compound; space group; system; functional; remark; result; measured
HfP2O6F2; P-3m1, #164; -; rVV10; -; minimum optical phonon frequency ω_min at the Γ point (imaginary modes negative) 20.20 cm⁻¹; -
Zr2AgCd; P4/mmm, #123; -; HSE06; -; minimum optical phonon frequency ω_min at the Γ point (imaginary modes negative) 90.96 cm⁻¹; -
Ga5As4P; Imm2; -; LDA; -; electron effective mass 0.03 m0; -
KTlO2; R-3m; -; r²SCAN; -; "crystal density 7.279 g/cm^3; average nearest-neighbor distance 2.422 Å; cell length a 3.449 Å; lattice parameter c 18.30 Å; Tl-site bond length averaged over the 6 nearest neighbours 2.322 Å"; a = 3.427 Å (CsCl2I type)
Lu2IrNi3; R-3m; -; LDA; -; D(E) averaged from about 0.2 eV below to about 0.2 eV above E_F 0.874 states/eV per atom; -
Ga3BSb4; P-4m2, #115; -; PBEsol; -; calculated band gap 0.0 eV; -
ordered Ge0.4Si0.6; Imma, #74; -; r²SCAN; -; calculated smallest valence-to-conduction band gap at the same k-point 0.589 eV; -
In3Ga2Al2Sb7; I-4m2, #119; -; HSE06; -; calculated smallest valence-to-conduction band gap at the same k-point 0.795 eV; -
MgCdPd3Si; R3m; +1.6% uniaxial strain along [1-100]; r²SCAN; -; minimum optical phonon frequency ω_min at the Γ point (imaginary modes negative) -44.66 cm⁻¹; -
AgPb2Br5; C2/c, #15; at p = 2 GPa; r²SCAN; -; "distance from lead to the furthest atom in its first coordination sphere 3.401 Å; volume strain ε_V -5.497 %"; -
VP2 (vanadium diphosphide); C2/m, #12; -; r²SCAN; -; "crystal density 4.588 g/cm^3; average nearest-neighbor distance 2.367 Å; cell length a 8.409 Å; b 3.113 Å; lattice parameter c 7.154 Å; angle between the a and c axes of the conventional cell 119.2 degrees"; density = 4.557 g/cm³ (X-ray), a = 8.463, b = 3.105, c = 7.169 Å (Rietveld refinement of powder XRD, on the paper's own axes)
Ru2N; P6_3/mmc, #194; -; LDA; -; D(E) averaged from about 0.2 eV below to about 0.2 eV above E_F 0.862 states/eV per atom; -
ordered GeTe0.5SSe0.5; Cm, #8; -; optB88-vdW; -; electron effective mass 0.48 m0; -
BaZrAs2O8; P-3; -; PBEsol; -; "minimum optical phonon frequency ω_min at the Γ point (imaginary modes negative) 33.94 cm⁻¹; one-third of the trace of the high-frequency dielectric tensor 3.481; static refractive index n(0) averaged over directions 1.866; birefringence Δn (n_e − n_o) -0.013"; -
GeSn2C3; P3m1, #156; -; PBEsol; doubtful; ε(0) 13; -
AgSnSb; F-43m, #216; -; PBEsol; -; "cell length a 6.732 Å; crystal density 7.584 g/cm^3; average nearest-neighbor distance 2.915 Å"; -